* CaWF6 (space group P312): PET-MAD-S 1.6 (machine-learned potential) elastic constant C44 30.04 GPa, Poisson's ratio (Hill average) 0.330, longitudinal speed of sound in a polycrystal 3.311 km/s, transverse speed of sound in a polycrystal 1.670 km/s, elastic Debye temperature 224.5 K
* AgAlTe2 (silver aluminum telluride) (space group I-42d), uniaxially strained by +1.6% along [110]: r²SCAN (remark: without LO-TO splitting) highest zone-center phonon 312 cm-1
* Mg3BN3 (space group P4/mmm), under biaxial strain of +3% in the (001) plane: rMS-RPBEl (remark: doubtful: the gap is so narrow that the bands may be crossed or inverted) theoretical smallest direct gap 0.378 eV
* Nb3W (space group Fm-3m): r²SCAN electron-phonon coupling constant λ 0.788, electrons' mean free path at 300 K 5.080 nm
* Hf6W3Pd2Au intermetallic (space group Cmmm): optB88-vdW (remark: doubtful: it includes the strain energy of another functional's geometry) formation energy -0.36 eV/atom
* Pd3Sn (space group R-3m): optPBE-vdW volume 16.7 Å³/atom [measured: Pd3Sn (Pm-3m): volume 15.71 Å³/atom (diffraction)]
* Nb5Bi intermetallic (space group Cmmm): SevenNet-l3i5 (machine-learned potential) (remark: doubtful: it relaxed to a cell whose proportions differ from the given one's by over 8%) shear modulus (Hill average) 17.07 GPa, Young's modulus (Hill average) 49.41 GPa, Poisson's ratio (Hill average) 0.448, longitudinal speed of sound in a polycrystal 4.319 km/s, transverse speed of sound in a polycrystal 1.329 km/s, elastic Debye temperature 168.1 K
* InVO4 (space group I41/amd): HSE06 theoretical band gap 4.27 eV
* rutile VO2, uniaxially strained by +2% along [110]: PBEsol+SOC density of states within about 0.2 eV of the Fermi level 0.529 states/eV per atom, largest spin moment on one atom 1.061 μB, largest orbital moment on one atom, in size 0.024 μB
* Nb2PtPd intermetallic (space group P4/mmm): r²SCAN volume 16.1 Å³/atom
* In2CdF4 (indium cadmium fluoride) (space group I4/mmm): vdW-DF-cx lowest optical phonon at the zone centre (negative if imaginary) 60.91 cm⁻¹
* AgGaS2 (silver gallium sulfide) (space group R3m): PET-MAD-S 1.6 (machine-learned potential) volume 19.0 Å³/atom [measured: AgGaS2 (I-42d): volume 21.15 Å³/atom (diffraction)]
* Ti3Mo2Si2C7 (space group R3m), under biaxial strain of -0.75% in the (0001) plane: SevenNet-0 (machine-learned potential) volume 12.2 Å³/atom
* AuIrO2 (gold iridium oxide) (space group P6_3/mmc): N12 formation energy -0.23 eV/atom
* ZrMoSe3Te (space group P3m1), under biaxial strain of +0.5% in the (0001) plane: r²SCAN+rVV10 density of states within about 0.2 eV of the Fermi level 0.320 states/eV per atom, energy relative to the unstrained cell 0.345 meV/atom, mean in-plane stress, positive in tension 0.495 GPa
* ordered Ga0.5Al0.5BN2 (space group Amm2): HSE06+BSE refractive index at 589 nm with excitons 2.290
* ordered Mg0.5Zn1.5LaAl2 (space group P-4m2): r²SCAN lattice constant a 4.345 Å, lattice constant c 11.02 Å, density 4.839 g/cm³, mean distance to the nearest neighbour 2.718 Å
* MgMn2O8 (space group P-3m1): HSE06+D3 (remark: doubtful: it relaxed to a cell whose proportions differ from the given one's by over 8%) volume 14.8 Å³/atom
* YScCuAg intermetallic (space group P4mm): GGA-PBEsol (remark: without LO-TO splitting) highest zone-center phonon 211 cm-1
* FeAs2 (space group Pnnm): GGA-PBEsol theoretical band gap 0.25 eV [measured: band gap 0.2 eV (marcasite, single crystal, electrical resistivity)]
* La2CuO4 (lanthanum copper oxide) (space group Cmce): r²SCAN volume 13.6 Å³/atom [measured: volume 13.63 Å³/atom (diffraction)]
* ZrAu4 intermetallic (space group I4/m): BEEF-vdW volume 18.9 Å³/atom
* RbPN2 (space group Fd-3m): rVV10 theoretical band gap 2.49 eV
* HfTiNbGe (hafnium titanium niobium germanide) (space group P4mm): RPA@r²SCAN formation energy -0.35 eV/atom